Calculated properties

[HISS+SOC] Y2SiSe in P4/mmm, on the lattice of Sc2SiSe: density of states within about 0.2 eV of the Fermi level = 0.137 states/eV per atom
[DFT-HSE06] orthorhombic Rb2BeO2 in Ibam: bulk modulus = 23 GPa
[HISS] Al3In2P4Sb in P1: bulk modulus = 80 GPa
[DFT-r2SCAN] cubic SrYAl4 in F-43m, -0.5% biaxial strain in the (110) plane: volume = 21 Å³ per atom
[DFT (LDA)] orthorhombic PtCu2Al3 in Cmmm: density of states within about 0.2 eV of the Fermi level = 0.260 states/eV per atom
[r²SCAN+SOC] orthorhombic MnFeInGa in Pmmm, -3% biaxial strain in the (010) plane: net moment = 1.5 μB per atom
[r²SCAN+D4] trigonal ordered HgBe2S1.5Se1.5 in P3m1 (remark: doubtful: it includes the strain energy of another functional's geometry): energy of formation = -0.7 eV per atom
[DFT-HSE06] monoclinic Ta2CrMn2Co in C2/m: energy of formation = 0.8 eV per atom
[DFT-HSE06] tetragonal Ti2ZnGe in P4/mmm: theoretical band gap = 0.0 eV
[DFT-HSE06] monoclinic PbBiO2F in P21/m, -1.5% uniaxial strain along [001]: theoretical smallest direct gap = 3.425 eV
[PET-MAD-S 1.6+D3(BJ) (machine-learned potential)] trigonal ordered W0.75Mo0.25S0.75Se1.25 in P3m1: volume = 20 Å³ per atom
[DFT (LDA)] rhombohedral NaAgF6 in R-3, +2% uniaxial strain along [1-100]: theoretical band gap = 1.5 eV
[r²SCAN+D3(BJ)] rhombohedral ZrTe2 in R-3m, -1% biaxial strain in the (0001) plane: lattice constant a = 3.946 Å, lattice constant c = 21.01 Å, density = 6.093 g/cm³, mean distance to the nearest neighbour = 2.897 Å, shortest distance from Zr to its first shell of neighbours = 2.897 Å, longest distance from Zr to its first shell of neighbours = 2.897 Å [observed: unstrained ZrTe2 (P-3m1): density = 6.38 g/cm³]
[DFT-r2SCAN] orthorhombic GeTiO4 in Cmmm, on the lattice of GeSiO4: theoretical band gap = 2.0 eV
[rVV10] monoclinic CdSn2I6 in C2/m, +1% uniaxial strain along [100] (remark: without LO-TO splitting): top optical phonon = 132 cm⁻¹
[DFT-PBEsol] monoclinic Ta2WO8 in Cm: lowest optical phonon at the zone centre (negative if imaginary) = -159.7 cm⁻¹
[SevenNet-l3i5 (machine-learned potential)] WC-type NbN in P-6m2, +4.5% shear strain between [11-20] and [1-100]: energy relative to the unstrained cell = 10.18 meV/atom, shear stress = 6.544 GPa
[RPA@r²SCAN] tetragonal CeSnO4 in P4/mmm, 1 + 1 superlattice: energy of formation = -2.5 eV per atom
[DFT-HSE06] Al3PBiSb in P3m1: energy of formation = -0.3 eV per atom
[PET-OMAD-S (machine-learned potential)] Ta2WSi2 in P4/mbm: elastic constant C44 = 136.7 GPa, Poisson's ratio (Hill average) = 0.280, longitudinal speed of sound in a polycrystal = 5.302 km/s, transverse speed of sound in a polycrystal = 2.931 km/s, elastic Debye temperature = 394.3 K
[MS-PBEl] monoclinic ordered AgInSe0.5S0.5Te in C2: energy of formation = -0.3 eV per atom
[r²SCAN+rVV10] rhombohedral PbAs2S4 in R-3m: volume = 22 Å³ per atom [observed: PbAs2S4 (Pnma): volume = 23.16 Å³/atom (diffraction)]
[DFT-PBEsol] rhombohedral AlBN2 in R3m, -1.5% uniaxial strain along [0001]: lowest optical phonon at the zone centre (negative if imaginary) = 152.0 cm⁻¹, mean lattice thermal conductivity at 300 K = 42.61 W/(m K), lattice thermal conductivity across the c axis at 300 K = 45.67 W/(m K), mean lattice thermal conductivity at 300 K with a single isotope of each element = 43.30 W/(m K)
[DFT-PBEsol] tetragonal Al2Sc2Zr in I4/mmm: volume = 20 Å³ per atom
[MACE-MPA-0 (machine-learned potential)] monoclinic ordered LiBa0.5Ca0.5Sb0.25As0.75 in Cm: volume = 25 Å³ per atom
[DFT-PBEsol] monoclinic BePb3S4 in C2/m: bulk modulus = 30 GPa
[rVV10] triclinic HfAuCl6 in P-1: bulk modulus = 26 GPa
[DFT (LDA)] monoclinic ordered Ga0.5Al0.5Sb in P21/m: energy of formation = 0.0 eV per atom
[DFT-PBEsol] rhombohedral ordered Cd0.6Mg0.4Se0.2Te0.8 in R3m: volume = 33 Å³ per atom
[DFT-PBEsol] monoclinic PbCd2Se2S in Cm: volume = 30 Å³ per atom
[SevenNet-0 (machine-learned potential)] tetragonal MgSeO4 in I-4: lowest optical phonon at the zone centre (negative if imaginary) = 95.34 cm⁻¹
[DFT-r2SCAN] orthorhombic ordered Cd0.2Hg0.8S0.4Se0.6 in Imm2: lattice constant a = 4.301 Å, lattice constant b = 4.301 Å, lattice constant c = 30.23 Å, density = 7.219 g/cm³, mean distance to the nearest neighbour = 2.618 Å